Calculated properties

Compound; Space group; Case; Theory; Remark; net magnetization [μB/atom]; lab value
tetragonal CoGeNiSi; P4mm; cell parameters taken from PtNiGeSi; rSCAN; -; 0.2; -
monoclinic Mg2MnO8V2; C2/c; -; r2SCAN meta-GGA; -; 0.4; -
monoclinic O8Ti3V; C2/m; +1.5% biaxial strain in (100), no Poisson relaxation; DFT (PBEsol); -; 0.1; -
rhombohedral Mn3NiO7; R-3; -; PBE+U; -; 0.6; -
hexagonal MoS2Se2V; P-6m2; (0001) plane strained biaxially by -1.5%; DFT-LDA; -; 0.1; -
trigonal Li2MnN2; P-3m1; +1.5% strain along [1-100], no Poisson relaxation; LAK; -; 0.6; -
rhombohedral AuCoIn2Li4; R3m; -; RPBE; -; 0.1; -
trigonal VYZr2; P3m1; -; DFT (PBE); -; 0.4; -
tetragonal CaO2RuS; P4/mmm; -; AM05; doubtful; 0.1; -
tetragonal Ni2O5Sr2; P4/mmm; -; DFT (PBE); -; 0.3; -
tetragonal C2CrNTi2; I4mm; -; SCAN; -; 0.4; -
monoclinic K6O7V2; P21/c; -; PBE+U; -; 0.0; -
tetragonal Al2FeRu; P4/mmm; under an applied pressure of 6 GPa; DFT (PBE); doubtful; 0.2; -
rhombohedral Cr2LaO6Y; R3; +1% uniaxial strain parallel to [0001]; DFT (PBEsol); -; 0.0; -
cubic CaCdNi4O8; F-43m; -; DFT (PBEsol); -; 0.3; -
monoclinic Se4SnV; P2/m; +3.6% uniaxial strain parallel to [001]; DFT-LDA; -; 0.0; -
orthorhombic Co2NiPt; Cmmm; -; r2SCAN meta-GGA; -; 1.3; -
orthorhombic NiSi; Cmmm; cell parameters taken from TiSi; DFT (PBEsol); -; 0.0; -
rhombohedral Cl3Cr; R-3; cell parameters taken from CrBr3; HSE06 hybrid DFT; -; 0.8; unstrained Cl3Cr (rhombohedral low-temperature phase, R-3): saturation moment per atom = 0.75 μB (in a saturating field, 2 K, magnetization)
CrAsO4; I-4; on the lattice of AlAsO4; optB86b-vdW+U; -; 0.5; -
monoclinic Cu3MnO6V2; C2/m; -; r2SCAN meta-GGA; -; 0.7; -
cubic Co2GeMn; Fm-3m; -; DFT (PBEsol); -; 1.3; saturation moment per atom = 1.232 μB
trigonal BiMnPdSb; P3m1; (0001) plane strained biaxially by +1.5%; DFT (PBE); -; 0.0; -
trigonal AlCoRh; P3m1; -; PW91; -; 0.3; -
ReSTe; -; nanosheet, cell parameters taken from NbSTe; WC; doubtful; 0.0; -
monoclinic BrMn2P; Cm; cell parameters taken from Mn2PCl; HSE06 hybrid DFT; -; 0.0; -
trigonal Se7TeV3W; P3m1; cell parameters taken from WMo3Se7Te; vdW-DF2; -; 0.2; -
hexagonal BiNi; P63/mmc; cell parameters taken from BiPd; WC; -; 0.0; -
rutile O2V; P42/mnm; (001) plane strained biaxially by +1.2%; WC; -; 0.3; -
orthorhombic Cr9GaGeSi; Pmm2; -; DFT (PBE); -; 0.0; -
tetragonal Cu2GaMnSe4; I-4; +1% strain along [001], no Poisson relaxation; DFT (PBEsol); -; 0.5; -
hexagonal Gd2O3; P-3m1; -; SCAN; -; 2.8; -